First-principles data

- tetragonal VCuAl intermetallic (space group #129), (001) facet, film thickness 8.4 Å: DFT (r2SCAN) surface energy 1.8 J/m²
- hexagonal CaRbCO3F (space group #187), (11-20) facet, film thickness 12.8 Å: HSE12 (remark: doubtful: it includes the strain energy of another functional's geometry) surface energy 0.4 J/m²
- monoclinic TaMo10 intermetallic (space group #12), (110) facet, film thickness 8.3 Å: DFT (r2SCAN) surface energy 3.3 J/m²
- BaYMnS4 (space group P2_1/m, monoclinic), neutral Mn on the Y site, supercell of 28 atoms: hybrid DFT (HSE06) density of states within about 0.4 eV of the Fermi level 0.121 states/eV per atom, spin polarisation near the Fermi level 86.60 %, net spin moment of the cell 20 μB, largest spin moment on one atom 4.378 μB
- monoclinic ScGaAl6N8 (scandium gallium aluminum nitride) (space group #6), neutral Al vacancy (VAl) (site 5 of 6), periodic cell with 32 atoms: mTASK net spin moment of the cell 3 μB, largest spin moment on one atom 0.605 μB
- tetragonal Zr4AuGe (zirconium gold germanide) (space group #124): hybrid DFT (HSE06) (remark: doubtful: it includes the strain energy of another functional's geometry) energy of formation -0.6 eV per atom
- trigonal YPdAs (yttrium palladium arsenide) (space group #157): DFT-PBEsol calculated gap between filled and empty levels 0.000 eV
- monoclinic ZrTa2MoC3 (zirconium tantalum molybdenum carbide) (space group #8): hybrid DFT (HSE06) calculated band gap 0.0 eV
- tetragonal PuOI (space group #129): rev-vdW-DF2 volume 24 Å³ per atom [experiment: volume 24.97 Å³/atom (diffraction)]
- tetragonal Pd4Si (palladium silicide) (space group #125), (101) facet, film thickness 9.1 Å: MS-B86bl work function 4.6 eV
- Sr6SiSn2 (space group P-62m): PET-MAD-S 1.6 (machine-learned potential) (remark: without LO-TO splitting) top optical phonon 199 cm⁻¹
- orthorhombic ScIrGa intermetallic (space group #62), (001) facet, film thickness 7.5 Å: hybrid DFT (HSE06) work function 3.4 eV
- NiTa2O6 (space group P42/mnm), Te substituting for Ta, 1 in 8: DFT (r2SCAN) lattice constant a 4.725 Å, lattice constant c 9.151 Å, mean distance from the doped site to its 6 nearest neighbours 2.037 Å, change in volume per atom 0.607 %
- tetragonal LuCo2Ge2 (lutetium cobalt germanide) (space group #139), (100) facet, film thickness 3.9 Å: vdW-DF-cx work function 4.3 eV
- tetragonal Ti5IrGa2 intermetallic (space group #139), Al at the Ga position (AlGa), 12.5% Al substitution: DFT-PBEsol density of states within about 0.4 eV of the Fermi level 0.829 states/eV per atom
- orthorhombic TiTaPt2Al4 intermetallic (space group #25), neutral Al vacancy (VAl) (site 2 of 4), periodic cell with 32 atoms: DFT (r2SCAN) density of states within about 0.4 eV of the Fermi level 0.628 states/eV per atom